Computed values

At the DFT (PBEsol) level, tetragonal MnSn2 in I4/mcm shows a density of states within about 0.4 eV of the Fermi energy of 0.616 states/eV per atom, a spin polarisation in the vicinity of the Fermi level of -25.16 % and a maximum site-projected spin moment of 2.259 μ_B. Experiment gives MnSn2 (I4/mcm) an ordered moment of 2.33 μB (for Mn, neutron diffraction).